Simulation summary

When rock-salt RbBr in Fm-3m, cubic is calculated with PBE (remark: without LO-TO splitting), the highest-frequency Γ mode without LO–TO splitting is 76 cm⁻¹. Measurements on RbBr (Fm-3m) find a highest zone-centre phonon of 88 cm⁻¹ (film, far-infrared transmission).
When GaP (same cell size and shape as InP) is calculated with PBE (remark: without LO-TO splitting), the highest-frequency Γ mode without LO–TO splitting is 252 cm⁻¹. Experiment gives unstrained GaP (zinc blende, F-43m) a highest zone-centre phonon of 367 cm⁻¹ (Raman spectroscopy).
When 2H-SiC in P63mc is calculated with MACE-MPA-0 (machine-learned potential) (remark: without LO-TO splitting), the highest-frequency Γ mode without LO–TO splitting is 835 cm⁻¹. In the lab, SiC (3-layer polytype, F-43m) shows a highest zone-centre phonon of 795 cm⁻¹ (Raman).
When monoclinic Sc₄InAlN₆ in C2/m, monoclinic (uniaxially strained by -2% along [001]) is calculated with PBE (remark: without LO-TO splitting), the highest-frequency Γ mode without LO–TO splitting is 677 cm⁻¹.
When monoclinic In₃Ga₂Sb₅ in Cm, monoclinic is calculated with PET-MAD-S 1.6+D3(BJ) (machine-learned potential) (remark: without LO-TO splitting), the highest-frequency Γ mode without LO–TO splitting is 210 cm⁻¹.
We ran SevenNet-l3i5 (machine-learned potential) on monoclinic InCuO in C2/m, monoclinic (remark: without LO-TO splitting) and found that its highest-frequency Γ mode without LO–TO splitting is 663 cm⁻¹.
When cubic Pb₄SeS₃ in Pm-3m, cubic is calculated with PBEsol (remark: without LO-TO splitting), the highest-frequency Γ mode without LO–TO splitting is 112 cm⁻¹.
When a sheet of CdBr₂ (-0.75% in-plane biaxial strain) is calculated with r²SCAN (remark: without LO-TO splitting), the highest-frequency Γ mode without LO–TO splitting is 183 cm⁻¹.
We ran Tersoff (force field) on Ge3Si in R3m (-2% biaxial strain in the (10-10) plane) (remark: without LO-TO splitting) and found that its highest-frequency Γ mode without LO–TO splitting is 450 cm⁻¹.
We ran r²SCAN+rVV10 on rhombohedral GeBi₂Te₄ in R-3m, rhombohedral (remark: without LO-TO splitting) and found that its highest-frequency Γ mode without LO–TO splitting is 154 cm⁻¹. In experiments on it, the highest zone-centre phonon is 152 cm⁻¹ (single crystal, 300 K, Raman scattering).
We ran GFN1-xTB (tight binding) on monoclinic Si₂GeN₄ in P2₁/m, monoclinic (uniaxially strained by -1% along [010]) (remark: without LO-TO splitting) and found that its highest-frequency Γ mode without LO–TO splitting is 861 cm⁻¹.
We ran PBEsol on tetragonal RhNiAl₂ in P4/mmm, tetragonal (remark: without LO-TO splitting) and found that its highest-frequency Γ mode without LO–TO splitting is 402 cm⁻¹.
When Sc3BBi in Pm-3m is calculated with PBE (remark: without LO-TO splitting), the highest-frequency Γ mode without LO–TO splitting is 487 cm⁻¹.
When orthorhombic Hg₂ZnTe₃ in Imm2, orthorhombic is calculated with r²SCAN (remark: without LO-TO splitting), the highest-frequency Γ mode without LO–TO splitting is 170 cm⁻¹.
When MoPt in P4/mmm is calculated with PBEsol (remark: without LO-TO splitting), the highest-frequency Γ mode without LO–TO splitting is 191 cm⁻¹.
We ran PET-MAD-S 1.6 (machine-learned potential) on tetragonal PtHg₂ in P4/mmm, tetragonal (uniaxial [110] strain of +3%, laterally clamped) (remark: without LO-TO splitting) and found that its highest-frequency Γ mode without LO–TO splitting is 151 cm⁻¹.
We ran PBE on NaCl-type TlBr (uniaxially strained by -1.2% along [001]) (remark: without LO-TO splitting) and found that its highest-frequency Γ mode without LO–TO splitting is 53 cm⁻¹. In the lab, unstrained TlBr (Pm-3m) shows a zone-centre TO phonon of 43 cm⁻¹ (table mostly at 300 K).
When monoclinic Sc₂NbSbO₈ in Cm, monoclinic is calculated with r²SCAN (remark: without LO-TO splitting), the highest-frequency Γ mode without LO–TO splitting is 869 cm⁻¹.
We ran SevenNet-l3i5 (machine-learned potential) on B32 LiAl ((001) biaxial strain, ε = +0.75%) (remark: without LO-TO splitting) and found that its highest-frequency Γ mode without LO–TO splitting is 373 cm⁻¹.
When Al2AsSb in P-4m2 is calculated with LDA (remark: without LO-TO splitting), the highest-frequency Γ mode without LO–TO splitting is 362 cm⁻¹.
When L12 Fe₃Pt ((001) biaxial strain, ε = +2%) is calculated with r²SCAN (remark: without LO-TO splitting), the highest-frequency Γ mode without LO–TO splitting is 289 cm⁻¹.
When a sheet of Hf2ZrS2Se4 (+0.75% uniaxial strain in its plane, at right angles to a shortest lattice vector) is calculated with CHGNet 0.3.0 (machine-learned potential) (remark: without LO-TO splitting), the highest-frequency Γ mode without LO–TO splitting is 261 cm⁻¹.
We ran MACE-MPA-0 (machine-learned potential) on cubic ZnCd₃Te₄ in P-43m, cubic (remark: without LO-TO splitting) and found that its highest-frequency Γ mode without LO–TO splitting is 147 cm⁻¹.
When orthorhombic ZrAl₂ in Fddd, orthorhombic is calculated with PBE (remark: without LO-TO splitting), the highest-frequency Γ mode without LO–TO splitting is 338 cm⁻¹.